First-principles data

We ran PBEsol on rhombohedral Mn3TeO6 (R-3, no. 148) (-0.5% uniaxial strain along [11-20]) and found that its average volume per atom is 12.0 A^3/atom. Measurements on unstrained Mn3TeO6 (R-3) find a volume of 12.11 Å³/atom (293 K, diffraction).